AlSb (F-43m), +0.8% biaxial strain in the (001) plane
functional: PBEsol+D3(BJ)-ATM
cell volume per atom: 28.6 A^3/atom
observed: unstrained AlSb (F-43m): volume = 28.86 Å³/atom (diffraction)

WMoGeSi3 (Amm2), +3% uniaxial strain along [100]
functional: MACE-MPA-0 (machine-learned potential)
cell volume per atom: 14.2 A^3/atom

Ag2TaNbO6 (R3), +3.6% biaxial strain in the (0001) plane
functional: PET-MAD-S 1.6 (machine-learned potential)
cell volume per atom: 12.6 A^3/atom

rutile NiF2 (P42/mnm)
functional: MACE-MPA-0 (machine-learned potential)
cell volume per atom: 11.3 A^3/atom
observed: volume = 11.11 Å³/atom (diffraction)